Computed values

[r²SCAN] CaNpTcO6 (P-31c): average volume per atom = 13.8 Å^3/atom
[HSE] Ca3CoNb2O9 (P21/c): maximum magnitude of the atomic-sphere moment μ(Co) = 2.64 μB
[r²SCAN] GdMg2 (Fd-3m): average volume per atom = 26.5 Å^3/atom [experiment: volume = 26.04 Å³/atom (diffraction)]
[r²SCAN+rVV10] C12H13N3 (P-1): electron effective mass for density of states calculations = 3.3 m₀, electron effective density of states (Nc) at room temperature = 1.5e+20 cm^-3, energy separation to the next conduction band = 0.34 eV, hole eff. mass = 6.9 m₀, hole density-of-states effective mass = 8.0 m₀, Nv at room temperature = 5.7e+20 cm^-3
[r²SCAN] Ta3CP (Cmcm): plasma frequency ωp = 5.01 eV, rms electron group velocity at EF = 5.33 ×10⁵ m/s, bulk resistivity × electron mean free path = 11.2 ×10⁻¹⁶ Ω m², lowest Drude plasma frequency = 3.95 eV, ωp,max = 6.26 eV, ρλ product along the best axis = 8.16 ×10⁻¹⁶ Ω m²
[r²SCAN] CsZn4Sb3O12 (R3): number of 5p electrons per cesium atom in filled states = 5.9, DOS-weighted average of E − E_VBM over occupied Cs 5p states = -5.65 eV, number of 3d electrons per zinc atom in filled states = 9.9, DOS-weighted average of E − E_VBM over occupied Zn 3d states = -4.07 eV, number of 5s electrons per antimony atom in filled states = 0.7, DOS-weighted average of E − E_VBM over occupied Sb 5s states = -8.08 eV
[r²SCAN] LuPt (Pnma): second-order elastic constant C44 = 51.6 GPa, second-order elastic constant C55 = 37.6 GPa, second-order elastic constant C66 = 56.3 GPa
[HSE] CeAg2TeO6 (R-3): calculated band-gap energy = 2.66 eV